Simulation summary

rigid-ion Morse (force field) run on MgZn5O6 [R3], +3% biaxial strain in the (10-10) plane finished: mean atomic volume = 12 Å^3/atom
PBE+D3(BJ) run on VMoS2Se2 [P-6m2] finished: formation energy per atom = -0.8 eV/atom
DFT (PBEsol) run on TaTiSi2 [Pmmm], with the lattice vectors of ZrTiSi2 finished: nearest-neighbor distance averaged over all atoms = 2.695 Å, Ta-site bond length averaged over the 12 nearest neighbours = 2.828 Å
AM05 run on HfPtSi [Pnma] finished: formation energy per atom = -1.2 eV/atom
RPBE+D3 run on carborundum [P63/mmc] finished: calculated Eg = 0.0 eV [experiment: SiC (2H, P63mc): band gap = 3.3 eV]
DFT (PBE) run on YGa2AlN4 [Cm] finished: ρ_calc = 4.948 g/cm³, nearest-neighbor distance averaged over all atoms = 1.971 Å, cell parameter a = 12.13 Å, b-axis length = 3.345 Å, cell length c = 5.784 Å, β (conventional cell) = 117.1 degrees
DFT (PBE) run on Ba2AsNbO6 [P4/mmm], with the lattice vectors of Ba2SbNbO6 finished: density of states N(E) averaged over approximately EF ± 0.2 eV = 0.061 states/eV per atom
MACE-MPA-0+D3(BJ) (machine-learned potential) run on O3-NaCrO2 [R-3m] (remark: not the ground state) finished: lowest zone-center optical phonon frequency (negative if imaginary) = 181.8 cm-1
PBE+U run on Tl5VO5 [C2/m] finished: calculated gap between occupied and unoccupied bands at the sampled k-points (may overestimate the band gap, reported as 0 below 0.1 eV) = 1.17 eV
DFT (PBE) run on CuBiH4 [Cmmm] finished: density of states N(E) averaged over approximately EF ± 0.2 eV = 0.191 states/eV per atom
rSCAN run on zinc telluride [Cmcm] finished: density of states N(E) averaged over approximately EF ± 0.4 eV = 0.224 states/eV per atom
DFT-LDA run on Sn7ZnO8 [Cm], -2% uniaxial strain along [100] (remark: doubtful) finished: hole effective mass (harmonic mean over directions) = 2.344 m_0
r2SCAN meta-GGA run on fluorite TiO2 [Fm-3m] finished: calculated smallest direct gap = 2.205 eV [experiment: TiO2 (anatase, I41/amd): smallest direct gap = 3.98 eV (experiment quoted from earlier work)]
vdW-DF run on L10 CoPt finished: mean atomic volume = 14 Å^3/atom [experiment: volume = 13.34 Å³/atom (diffraction)]
DFT (PBE) run on FeMnLiNi [Pmmm] finished: ρ_calc = 6.017 g/cm³, nearest-neighbor distance averaged over all atoms = 2.500 Å, cell parameter a = 3.036 Å, b-axis length = 3.974 Å, cell length c = 4.035 Å, Li-site bond length averaged over the 12 nearest neighbours = 2.619 Å
PBE+D3(BJ) run on SiSSe [P3m1] finished: elastic modulus C44 = 12.21 GPa
DFT (PBE) run on CsCl-type iron monoaluminide, (001) in-plane biaxial strain of +0.8% finished: lowest zone-center optical phonon frequency (negative if imaginary) = 339.7 cm-1
DFT (PBE) run on Ca5Ni2Sb6 [Pbam] finished: max. atomic spin moment ms = 0.000 Bohr magnetons
PBE0@PBE run on tungstyl chloride [Pmc21], [100] axis strained uniaxially by -1% finished: calculated smallest direct gap = 3.977 eV [experiment: unstrained WO2Cl2 (Cc): band gap = 2.8 eV (UV-vis diffuse reflectance)]
GFN1-xTB (tight binding) run on CoNi3Si4 [Pm], (100) in-plane biaxial strain of +3% (remark: doubtful: it relaxed to a cell whose proportions differ from the given one's by over 8%) finished: mean atomic volume = 14 Å^3/atom
r2SCAN meta-GGA run on Ta2MoVC4 [C2/m], +2% biaxial strain parallel to (001), zero out-of-plane strain finished: nearest-neighbor distance averaged over all atoms = 2.178 Å, distance from carbon to the closest atom in its first coordination shell = 2.162 Å, longest C bond length in the first coordination shell = 2.249 Å
r2SCAN+rVV10 run on MoReTe4 [P-6m2], P = 1 GPa finished: density of states N(E) averaged over approximately EF ± 0.2 eV = 0.316 states/eV per atom, electron spin polarization in an energy window around EF = 79.50 %
DFT (PBEsol) run on InGaSe2, sheet, +0.8% uniaxial strain along a shortest lattice vector (remark: doubtful) finished: E_vac − E_CBM = 4.5 eV
MACE-MPA-0 (machine-learned potential) run on Al3As2Sb [P3m1] finished: Voigt–Reuss–Hill shear modulus = 29.27 GPa, modulus of elasticity (Hill average) = 76.67 GPa, elastic modulus C11 = 111.2 GPa, elastic modulus C12 = 45.43 GPa, elastic modulus C13 = 41.94 GPa, elastic modulus C33 = 123.8 GPa